First-principles data

At the PET-MAD-S 1.6 (machine-learned potential) level, CuAgGa4As2S4 (C222) shows a volume of 21.1 Å³/atom.
According to SCAN+rVV10, tetragonal LiAlSiO$_4$ (I$\bar{4}$, tetragonal) has a volume of 11.3 Å³/atom. Measurements on LiAlSiO4 (Pna21) find a volume of 11.54 Å³/atom (diffraction).